When a substitutional As impurity at the Te site in Rb<sub>5</sub>NaO<sub>2</sub>Te in No. 123 (1 in 4) is calculated with r²SCAN (remark: doubtful), the largest atomic spin magnetic moment is 0.743 Bohr magnetons.
When the (11-20) surface of RbAmO2F2 in R-3m (6.3 Å film) is calculated with GGA-PBEsol, the largest atomic spin magnetic moment is 3.465 Bohr magnetons.
We ran r2SCAN+rVV10 on manganese selenide in No. 38 and found that its largest atomic spin magnetic moment is 4.327 Bohr magnetons.
We ran HISS on the (100) surface of BaCoTe2O8 in C2/m (4.2 Å film) and found that its largest atomic spin magnetic moment is 0.897 Bohr magnetons.
We ran r2SCAN+rVV10 on elpasolite-type K<sub>2</sub>LiFeF<sub>6</sub> and found that its largest atomic spin magnetic moment is 4.162 Bohr magnetons.
We ran GGA-PBEsol on BaReF<sub>6</sub> in No. 166 and found that its largest atomic spin magnetic moment is 1.692 Bohr magnetons.
When CaMnGe<sub>2</sub>O<sub>7</sub> in No. 5 is calculated with LDA, the largest atomic spin magnetic moment is 2.628 Bohr magnetons.
We ran GGA-PBEsol on Rb<sub>2</sub>NaMnH<sub>6</sub> in No. 164 (remark: doubtful: differences from other cells or methods may come from unequal k-meshes, smearings or other settings) and found that its largest atomic spin magnetic moment is 1.679 Bohr magnetons.
When Li<sub>3</sub>UO<sub>4</sub> in No. 139 is calculated with MS1, the largest atomic spin magnetic moment is 1.055 Bohr magnetons.
We ran HSE06 on the (100) surface of BaCrS2 in P4/nmm (11.4 Å film) and found that its largest atomic spin magnetic moment is 3.592 Bohr magnetons.
We ran r2SCAN+D3(BJ)-ATM on a neutral Cl-site vacancy (2-fold site) in KAgCl<sub>3</sub> in No. 15 (30-atom cell) and found that its largest atomic spin magnetic moment is 0.223 Bohr magnetons.
When NbV<sub>3</sub>Se<sub>8</sub> in No. 44 is calculated with HSE06+D3(BJ), the largest atomic spin magnetic moment is 1.667 Bohr magnetons.
Experiment gives Fe4As2O11 (P-1) an ordered moment of 4.37 μB (for Fe, neutron powder diffraction). When angelellite (Fe<sub>4</sub>As<sub>2</sub>O<sub>11</sub>) is calculated with optB88-vdW (remark: not the ground state), the largest atomic spin magnetic moment is 3.947 Bohr magnetons.
We ran HSE06 on DyAgCu<sub>4</sub> in No. 216 and found that its largest atomic spin magnetic moment is 4.563 Bohr magnetons.
When a substitutional C impurity at the O site (5-fold site) in calcium orthostannate in No. 55 (1 in 32) is calculated with r²SCAN (remark: doubtful), the largest atomic spin magnetic moment is 1.217 Bohr magnetons.
We ran r²SCAN on the (100) surface of Mg<sub>2</sub>MnSe<sub>3</sub> in No. 44 (8.4 Å film) (remark: not the ground state) and found that its largest atomic spin magnetic moment is 4.431 Bohr magnetons.
We ran HISS on the (001) surface of Cr<sub>4</sub>AlTe<sub>8</sub> in No. 216 (5.5 Å film) and found that its largest atomic spin magnetic moment is 3.522 Bohr magnetons.
We ran PBEsol+SOC on SrFeOsO6 in P312 (remark: doubtful) and found that its largest atomic spin magnetic moment is 1.398 Bohr magnetons, its highest atom-resolved orbital moment m<sub>L</sub> in absolute value is 0.085 Bohr magnetons and its SrOs<sub>2</sub>O<sub>6</sub>–SrFe<sub>2</sub>O<sub>6</sub> mixing energy (P-31m endmembers as reference) is -69.06 meV atom⁻¹.
When the (11-20) surface of FrCrSe<sub>2</sub> in No. 166 (5.8 Å film) is calculated with HISS, the largest atomic spin magnetic moment is 3.459 Bohr magnetons.
We ran optB88-vdW on the (10-11) surface of SrMn<sub>2</sub>F<sub>6</sub> in No. 162 (14.0 Å film) and found that its largest atomic spin magnetic moment is 4.614 Bohr magnetons.
When CoCNO<sub>2</sub>H<sub>5</sub>Cl<sub>2</sub> in No. 15 is calculated with r²SCAN, the largest atomic spin magnetic moment is 2.603 Bohr magnetons.
When Be<sub>26</sub>AsTe<sub>27</sub> in No. 216 is calculated with OFR2 (remark: doubtful), the largest atomic spin magnetic moment is 0.102 Bohr magnetons.
When CrWN<sub>2</sub> in No. 8 is calculated with HSE06, the largest atomic spin magnetic moment is 3.180 Bohr magnetons.
When the (11-20) surface of hexagonal Gd2O3 in P-3m1 (7.4 Å film) is calculated with HSE06, the largest atomic spin magnetic moment is 6.907 Bohr magnetons.
When MgMnBi<sub>2</sub>S<sub>4</sub>Br<sub>2</sub> in No. 12 is calculated with PBEsol+U (remark: not the ground state), the largest atomic spin magnetic moment is 4.579 Bohr magnetons.
We ran LDA on Li<sub>2</sub>MnBr<sub>2</sub>Cl<sub>2</sub> in No. 25 and found that its largest atomic spin magnetic moment is 4.284 Bohr magnetons.
When the (10-10) surface of CsVMo<sub>2</sub>O<sub>8</sub> in No. 164 (14.7 Å film) is calculated with GGA-PBEsol, the largest atomic spin magnetic moment is 1.272 Bohr magnetons.
We ran HSE06 on a substitutional Fe impurity at the Ni site in Ni<sub>2</sub>As in No. 225 (1 in 16) and found that its largest atomic spin magnetic moment is 3.224 Bohr magnetons.
When Cd<sub>2</sub>Mn<sub>3</sub>O<sub>8</sub> in No. 12 is calculated with r²SCAN (remark: not the ground state), the largest atomic spin magnetic moment is 2.687 Bohr magnetons.
When the (10-10) surface of LiCrSe<sub>2</sub> in No. 164 (9.5 Å film) is calculated with r2SCAN+rVV10, the largest atomic spin magnetic moment is 3.070 Bohr magnetons.
We ran LDA on H4MnO2Cl2 in C2/m (remark: not the ground state) and found that its largest atomic spin magnetic moment is 4.798 Bohr magnetons.
When CrAl in Pnma is calculated with GGA-PBEsol (remark: doubtful), the largest atomic spin magnetic moment is 0.216 Bohr magnetons.